First-principles data

Crystal, Symmetry, Method, Volume [Å³ per atom], expt.
TiSnS3, P21/m, r²SCAN+rVV10, 21.4, -
Zr₃Ni₄Ge₂Si₂, "Immm, orthorhombic", DFT (r2SCAN), 14.5, -
Y₅Ge₂B₈, "P4/mbm, tetragonal", DFT (r2SCAN), 14.3, -
MnCu3Al4, P4/mmm, DFT (r2SCAN), 13.1, -
Y-Ru-Bi compound Y₆RuBi₂, "P6̄2m, hexagonal", r²SCAN+rVV10, 28.0, -
zinc chromium oxide (ZnCrO₄), "P2₁/c, monoclinic", DFT (r2SCAN), 12.8, -
Ag6NpCl12, R-3, r²SCAN+U, 25.2, -
La-Nb-Ni compound LaNb₂Ni₉, "R3̄m, rhombohedral", DFT (r2SCAN), 13.2, -
BiSeI, "P2₁/m, monoclinic", r²SCAN+rVV10, 35.9, "BiSeI (Pnma): volume 32.34 Å³/atom (293 K, diffraction)"
Hf2InAl, P4/mmm, DFT (r2SCAN), 19.9, -
LiSr₂ScB₄O₁₀, "P2₁/c, monoclinic", DFT (r2SCAN), 11.1, volume 11.08 Å³/atom (diffraction)
CsPr(SO₄)₂, "Pnna, orthorhombic", DFT (r2SCAN), 15.6, volume 15.23 Å³/atom (diffraction)
potassium holmium yttrium telluride (K₂HoYTe₄), "P2/m, monoclinic", r²SCAN+rVV10, 34.7, -
hafnium tin nitride (Hf₃SnN₂), "P6₃/mmc, hexagonal", DFT (r2SCAN), 14.8, -
TiVMo4, P4/mmm, DFT (r2SCAN), 15.2, -
C12H18N2O3S, P-1, r²SCAN+rVV10, 8.8, -